{"compound": "InGa3PAs3", "space_group": "Pm", "system": "under uniaxial strain of -2.25% in the [010] direction, other dimensions fixed", "method": "DFT (PBEsol)", "mean distance to the nearest neighbour [Å]": 2.419, "shortest distance from In to its first shell of neighbours [Å]": 2.512, "longest distance from In to its first shell of neighbours [Å]": 2.571}
{"compound": "wurtzite cadmium monoxide", "space_group": "P6_3mc", "method": "HSE03", "computed band gap [eV]": 0.9, "experiment": "CdO (Fm-3m): band gap 0.8 eV"}
{"compound": "GaAl5N6", "space_group": "P31m", "system": "(11-20) plane strained biaxially by -2%", "method": "DFT (PBE)", "volume [Å³/atom]": 11}
{"compound": "YScTa2O8", "space_group": "P2", "system": "uniaxially strained by -0.8% along [010]", "method": "DFT (PBEsol)", "longest distance from Y to its first shell of neighbours [Å]": 2.328, "mean transverse strain [%]": 0.158}
{"compound": "Cu2NiSn", "space_group": "Pm", "system": "+1% uniaxial strain along [100]", "method": "DFT (PBE)", "computed band gap [eV]": 0.0}
{"compound": "W2MoS6", "system": "atomically thin sheet, strained +1% along both in-plane axes", "method": "GLLB-SC", "computed smallest direct gap [eV]": 2.343}
{"compound": "CuIn3As2Se2", "space_group": "P-4m2", "system": "+1.5% uniaxial strain along [110]", "method": "DFT (PBEsol)", "lattice constant a [Å]": 4.243, "lattice constant c [Å]": 11.63, "density [g/cm³]": 5.678, "mean distance to the nearest neighbour [Å]": 2.544, "shortest distance from Se to its first shell of neighbours [Å]": 2.420, "longest distance from Se to its first shell of neighbours [Å]": 2.641}
{"compound": "Pb6CdSe7", "space_group": "R-3m", "method": "DFT (PBE)", "remark": "doubtful: it includes the strain energy of another functional's geometry", "formation energy [eV/atom]": -0.6}
{"compound": "layered Li2MnO3", "space_group": "C2/m", "system": "+1.6% uniaxial strain along [010], other dimensions held", "method": "PBE+U", "remark": "doubtful", "hole mass (harmonic mean over directions) [m_e]": 1.980}
{"compound": "Na2NiCl4", "space_group": "I41/amd", "system": "+4.5% biaxial strain in the (001) plane, other dimensions held", "method": "DFT (PBEsol)", "remark": "doubtful", "spin polarisation near the Fermi level [%]": -99.79}
{"compound": "W3MoSe4Te4", "space_group": "Pm", "method": "rev-vdW-DF2", "shortest distance from Se to its first shell of neighbours [Å]": 2.541, "longest distance from Se to its first shell of neighbours [Å]": 2.563}
{"compound": "Hf2Ti2CN3", "space_group": "Pmm2", "system": "+5.4% shear strain between [010] and [001]", "method": "MACE-MPA-0 (machine-learned potential)", "energy relative to the unstrained cell [meV/atom]": 14.13, "shear stress [GPa]": 7.764}